First-principles data

According to WC, cubic Rb2MgMnF6 (space group Fm-3m, no. 225) (spins ferromagnetic) has a volume per atom of 14.3 Å³/atom.
According to MACE-MPA-0 (machine-learned potential), monoclinic MgAlSc8Cd2Zn4 (space group P2/m, no. 10) has a volume per atom of 20.2 Å³/atom.
At the rVV10 level, monoclinic C5H8Se3 (space group C2/c, no. 15) shows a volume per atom of 12.8 Å³/atom.
At the rVV10 level, triclinic C5H4N2O3S2 (space group P-1, no. 2) (at 2 GPa) shows a volume per atom of 10.1 Å³/atom. Experiment gives C5H4N2O3S2 (P-1) at ambient pressure a volume of 11.38 Å³/atom (293 K, diffraction).
According to MACE-MPA-0 (machine-learned potential), rhombohedral Hf2VCr2N5 (space group R3m, no. 160) has a volume per atom of 9.7 Å³/atom.
At the PBEsol level, KLaHf2O6 (space group Amm2) (started as Cm) shows a volume per atom of 13.6 Å³/atom.
At the rVV10 level, triclinic C8H14O4 (space group P1, no. 1) (at 2 GPa) shows a volume per atom of 7.3 Å³/atom. In experiments on C8H14O4 (P1) at ambient pressure, the volume is 8.53 Å³/atom (296 K, diffraction).
According to r²SCAN, monoclinic Mn2Au4Cu3 (space group C2/m, no. 12) has a volume per atom of 15.0 Å³/atom.
At the r²SCAN level, cubic double perovskite Ba2LuBiO6 shows a volume per atom of 15.6 Å³/atom.
At the r²SCAN level, orthorhombic Y3Ni4As4 (space group Immm, no. 71) shows a volume per atom of 17.1 Å³/atom.
According to r2SCAN+D3(BJ), orthorhombic Al2P4N3As3 (space group Amm2, no. 38) has a volume per atom of 17.4 Å³/atom.
According to PET-MAD-S 1.6 (machine-learned potential), triclinic HfNbTaTiC4 (space group P-1, no. 2) (-0.8% biaxial strain in the (100) plane) has a volume per atom of 11.1 Å³/atom.
At the PBEsol level, tetragonal LaY3Ag2 (space group P4/mmm, no. 123) (+3.6% uniaxial strain along [110]) shows a volume per atom of 26.6 Å³/atom.
According to r²SCAN, YCuS2 (space group R-3m) has a volume per atom of 25.4 Å³/atom. In the lab, YCuS2 (Pnma) shows a volume of 21.06 Å³/atom (diffraction).
According to PBEsol, monoclinic Sn7S5Se2 (space group C2/m, no. 12) has a volume per atom of 24.4 Å³/atom.
According to r²SCAN, TaCo5Al4 (space group P4/mmm) has a volume per atom of 11.8 Å³/atom.
According to r²SCAN, tetragonal Cu2CdSiS4 (space group I-42m, no. 121) has a volume per atom of 19.1 Å³/atom. As measured, Cu2CdSiS4 (Pmn21) has a volume of 19.24 Å³/atom (diffraction).
At the vdW-DF-cx level, orthorhombic GeSiO4 (space group Fdd2, no. 43) (-1.5% uniaxial strain along [001]) shows a volume per atom of 15.1 Å³/atom.
According to PBEsol, TiV2NbO8 (space group P2/m) (at 7.5 GPa) has a volume per atom of 10.1 Å³/atom.
At the r2SCAN+rVV10 level, tetragonal SrCaCo4As4 (space group I422, no. 97) shows a volume per atom of 16.1 Å³/atom.
At the MACE-MPA-0 (machine-learned potential) level, cubic perovskite BaVO3 (+3% uniaxial strain along [111]) shows a volume per atom of 13.1 Å³/atom.
At the MS1 level, rhombohedral MgHgSn2O6 (space group R3, no. 146) shows a volume per atom of 12.5 Å³/atom.
At the optPBE-vdW level, MnS2 (space group P63mc) shows a volume per atom of 18.9 Å³/atom. In experiments on MnS2 (Pa-3), the volume is 18.76 Å³/atom (diffraction).
At the HSE06 level, monoclinic YScNb3C4 (space group Cm, no. 8) (-1.2% biaxial strain in the (001) plane) shows a volume per atom of 13.1 Å³/atom.